Crystal & Space group & Method & Volume [Å³ per atom] & expt. \\
\hline
Ti2AsSe & P63/mmc & r2SCAN+rVV10 & 17.6 & - \\
Hg2W3MoSe6S2 & R-3m & r2SCAN+rVV10 & 21.2 & - \\
zinc titanium nitride ZnTiN₂ & I4̄2d, tetragonal & HSE06 hybrid DFT & 12.0 & - \\
TlBaPrSc2Se2S4 & Cc & r2SCAN meta-GGA & 25.5 & - \\
calcium magnesium copper arsenide Ca₃Mg₂Cu₂As₄ & P3̄m1, trigonal & r2SCAN meta-GGA & 21.3 & - \\
CaGeO₃ garnet & - & HSE06 hybrid DFT & 12.2 & CaGeO3 (Pnma): volume 10.32 Å³/atom (diffraction) \\
ZnAlSbTe & R3m & r2SCAN+rVV10 & 28.7 & - \\
Ba₂Te₇O₁₆ & C2, monoclinic & PBE0 & 18.1 & - \\
Ti₃ZnBi₂Sr₂O₁₂ & P4₂cm, tetragonal & r2SCAN meta-GGA & 13.3 & - \\
Al₂ZnMgSb₂Te₂ & P3m1, trigonal & r2SCAN meta-GGA & 28.9 & - \\
lanthanum copper oxide La₂Cu₂O₅ & Pnma, orthorhombic & r2SCAN+U & 12.9 & La2Cu2O5 (Pbam): volume 12.53 Å³/atom (diffraction) \\
zirconium titanium oxide Zr₂TiO₆ & Pbcn, orthorhombic & r2SCAN meta-GGA & 10.9 & - \\